crystal, space group, case, functional, calculated band gap [eV], experiment
CdZnBr4 (cadmium zinc bromide), #12, -, HSE06@PBE, 3.93, -
alpha-titanium(11-20) surface, -, 7.2 Å thick film, PBE, 0.00, "bulk Ti (P63/mmc): band gap 0 eV (a metal, no gap)"
Ti-Pb compound Ti3Pb, -, "slab cut parallel to the (0001) plane, approx. thickness 10 Å, Al instead of the outermost Pb", PBEsol, 0.00, -
NiSi2 (nickel disilicide), -, "slab cut parallel to the (111) plane, slab thickness of about 9 Å", LDA, 0.00, -
2H-gallium antimonide(10-10) surface, -, 3.8 Å thick film, PBE, 1.13, "GaSb (P63mc): band gap 0.84 eV (nanostructure, monochromated valence EELS onset)"
Sn3S5Se, #146, "two-dimensional (2D) nanosheet, 2 ML", HSE06@PBE, 2.04, -
KNaTe (potassium sodium telluride), #62, "(001) face, 18.8 Å thick film", BLYP, 1.92, -
Co2GeSi(001) surface, #4, 13.7 Å thick film, TPSS, 0.00, -
Li2GaAlO4 (lithium gallium aluminum oxide), #12, "(010) face, 7.2 Å thick film", HSE06@PBE, 4.22, -
zinc blende indium phosphide, #216, -, PBE0, 1.86, "band gap 1.35 eV (sphalerite, at Γ)"
Cu2AlGaO4 (copper aluminum gallium oxide), #164, "(11-20) face, 5.9 Å thick film", PBE, 0.97, "bulk CuAl0.5Ga0.5O2 (alloy, R-3m): band gap 2.84 eV (optical absorption)"
MgO, Fm-3m, "(110) surface, 9.0 Å film", LDA, 2.12, "bulk MgO (magnesia, Fm-3m): band gap 7.8 eV"
Cd2SSe, R3m, -, rev-vdW-DF2, 0.58, -
WMoSe3Te, #10, "two-dimensional (2D) nanosheet, 1L", PBE, 1.39, -
Ni-Fe compound NiFe, #166, "(10-11) face, 8.5 Å thick film", PBEsol, 0.00, -
Ge3N4, I-43d, -, HSEsol, 3.32, -